DFT results

Fe2BP3O12 (space group P63/m) by HSEsol -> calculated band gap 4.15 eV
rutile OsO2 by r2SCANh -> calculated band gap 0.20 eV
NaCl-type SnTe by HSE06, corrected for spin-orbit coupling -> calculated band gap 0.00 eV [expt.: band gap 0.3 eV (0 K)]
chalcopyrite InLiTe2 (space group No. 122), on the r2SCAN+rVV10 structure by r2SCANh -> calculated band gap 2.45 eV [expt.: band gap 1.46 eV (chalcopyrite)]
fluorite ThO2 by AM05 -> calculated band gap 4.49 eV [expt.: band gap 5.75 eV]
orthorhombic ZnGdCsTe3 (space group No. 63) by B3LYP -> calculated band gap 2.65 eV [expt.: band gap 2.12 eV (orthorhombic, approximate)]
zinc-blende GaSb (space group F-43m), on the r2SCAN+rVV10 structure by QSGW -> calculated band gap 1.17 eV [expt.: band gap 0.72 eV (zinc blende, 300 K, optical absorption)]
lacunar spinel Nb4GaS8 by RPBE -> calculated band gap 0.00 eV [expt.: band gap 0.13 eV (cubic lacunar spinel, single crystal, 300 K, infrared reflectivity)]
rock-salt LiCl (space group Fm-3m), on the r2SCAN structure by CAM-B3LYP -> calculated band gap 10.90 eV [expt.: band gap 9.4 eV (NaCl structure)]
monoclinic ZnAs2, on the r2SCAN structure by r2SCAN0 -> calculated band gap 1.65 eV [expt.: band gap 1.05 eV (monoclinic, exciton optical spectroscopy)]
beta-Na2S2 (space group No. 194) by HSEsol -> calculated band gap 2.33 eV
huanzalaite (WMgO4) by HSEsol -> calculated band gap 4.96 eV [expt.: band gap 4.06 eV (wolframite, monoclinic)]
Ho-211 (CuHo2BaO5) by RPBE (remark: 4f levels left out) -> calculated band gap 0.87 eV
orthorhombic ordered GaSn0.5Ge0.5S3 (space group No. 43), on the r2SCAN+rVV10 structure by LC-ωPBE -> calculated band gap 6.95 eV
tetragonal Ga5Ba4LiSe12 (space group No. 114) by rVV10 -> calculated band gap 1.50 eV
delafossite InAgO2, on the r2SCAN structure by LC-ωPBE -> calculated band gap 6.92 eV [expt.: band gap 2.05 eV (3-layer polytype, powder, diffuse reflectance)]